Computed values

Within r2SCAN meta-GGA, CsTl$_{4}$F$_{5}$ (space group No. 85) is found to have an average volume per atom of 23 Å³ per atom.

Within HSEsol, KLaS$_{2}$ (space group No. 166) is found to have an average volume per atom of 28 Å³ per atom. When it is measured, the volume is 28.79 Å³/atom (300 K, diffraction).

Within HSE06 hybrid DFT, Na$_{3}$LiRe$_{4}$O$_{16}$ (space group No. 1) is found to have an average volume per atom of 19 Å³ per atom.

Within r2SCAN meta-GGA, CsNbNF3 (space group C2/m) is found to have an average volume per atom of 19 Å³ per atom.

EuSn (space group No. 63) was studied in r2SCAN meta-GGA, where its average volume per atom equals 32 Å³ per atom.

Within r2SCAN meta-GGA, Cd(OH)$_{2}$ (space group No. 31) is found to have an average volume per atom of 10 Å³ per atom. In experiments on Cd(OH)2 (Cm), the volume is 9.85 Å³/atom (diffraction).

CsPH$_{2}$ (space group No. 11) was studied in r2SCAN meta-GGA, where its average volume per atom equals 27 Å³ per atom.

NdZn$_{2}$Ga$_{2}$ (space group No. 139) was studied in r2SCAN meta-GGA, where its average volume per atom equals 19 Å³ per atom.

Zn$_{2}$Mn$_{3}$O$_{8}$ (space group No. 12) was studied in DFT (PBE), where its average volume per atom equals 11 Å³ per atom.

Ni2Mo3O8 (space group P63mc) was studied in r2SCAN+U, where its average volume per atom equals 11 Å³ per atom.

RbK2GdV2O8 (space group P-3m1) was studied in r2SCAN meta-GGA, where its average volume per atom equals 17 Å³ per atom. Experimentally, it has a volume of 17.03 Å³/atom (diffraction).

Within r2SCAN meta-GGA, Li$_{2}$BeGe (space group No. 216) is found to have an average volume per atom of 12 Å³ per atom.

Cs$_{3}$GeF$_{5}$ (space group No. 6) was studied in r2SCAN meta-GGA, where its average volume per atom equals 24 Å³ per atom.

Within r2SCAN meta-GGA, SmCd$_{3}$ (space group No. 221) is found to have an average volume per atom of 25 Å³ per atom.

AgIO4 (space group I41/a) was studied in r2SCAN+rVV10, where its average volume per atom equals 14 Å³ per atom. Experiment gives it a volume of 14.51 Å³/atom (diffraction).

Within r2SCAN meta-GGA, AcBC2N2 (space group P-1) is found to have an average volume per atom of 16 Å³ per atom.

Within r2SCAN meta-GGA, Cd2HfTiO6 (space group R3) is found to have an average volume per atom of 12 Å³ per atom.

norbergite-type Fe$_{3}$BO$_{6}$ was studied in r2SCAN meta-GGA, where its average volume per atom equals 10 Å³ per atom. In the lab, it shows a volume of 9.57 Å³/atom (diffraction).

Within r2SCAN meta-GGA, ZnNiMnO4 (space group Imma) is found to have an average volume per atom of 10 Å³ per atom.

RuO$_{2}$ (space group No. 136) was studied in r2SCAN meta-GGA, where its average volume per atom equals 10 Å³ per atom. Measurements on it find a volume of 10.46 Å³/atom (diffraction).

Ti$_{2}$Cu$_{2}$Be$_{15}$ (space group No. 166) was studied in r2SCAN meta-GGA, where its average volume per atom equals 9 Å³ per atom.

Within r2SCAN+U, VOF (space group No. 92) is found to have an average volume per atom of 11 Å³ per atom.

Within r2SCAN meta-GGA, LuAcO$_{3}$ (space group No. 62) is found to have an average volume per atom of 15 Å³ per atom.

Ga$_{4}$O$_{5}$ (space group No. 25) was studied in r2SCAN meta-GGA, where its average volume per atom equals 15 Å³ per atom.